| compound | symmetry | system | theory | result | experimental value |
|---|---|---|---|---|---|
| fluorite-type LaH2 | Fm-3m | pressure: 2.5 GPa | DFT (r2SCAN) | electron-phonon coupling constant λ 0.250; electron mean free path λ (300 K) 8.661 nm | - |
| Pd | - | - | EAM (force field) | V/N 14.7 A^3/atom | volume = 14.75 Å³/atom (diffraction) |
| W2Zr | Fd-3m | - | DFT (r2SCAN) | V/N 18.5 A^3/atom | volume = 18.36 Å³/atom (diffraction) |
| Li | Im-3m | - | rev-vdW-DF2 | V/N 20.4 A^3/atom | volume = 21.61 Å³/atom (293 K, diffraction) |